DFT results

MoB$_{2}$ (molybdenum diboride) (I4$_{1}$/amd, #141)
functional: r2SCAN
volume: 8.7 Å³/atom
measured: MoB2 (P6/mmm): volume 8.27 Å³/atom (diffraction)

HgZr$_{2}$I$_{2}$Br$_{2}$ (C2/m, #12)
functional: PBEsol
energy of formation: -1.09 eV/atom

SnCuRhZr (F$\bar{4}$3m, #216)
functional: HSE06
remark: doubtful
calculated smallest direct gap: 1.517 eV

V$_{3}$S$_{2}$ (I4/mmm, #139)
functional: WC
calculated band gap: 0.00 eV

SnGe$_{5}$N$_{8}$ (Pm, #6)
functional: r2SCAN
volume: 13.0 Å³/atom

Zn$_{4}$OTe$_{3}$ (P$\bar{4}$3m, #215), biaxially strained by +3% in the (001) plane, cell otherwise fixed
functional: r2SCAN
remark: without LO-TO splitting
top optical phonon: 299 cm-1

geikielite (magnesium titanium trioxide) (R$\bar{3}$, #148)
functional: MACE-MPA-0 (machine-learned potential)
volume: 10.6 Å³/atom
measured: volume 10.25 Å³/atom (diffraction)

HfCuGe (P-6m2)
functional: r2SCAN
energy of formation: -0.45 eV/atom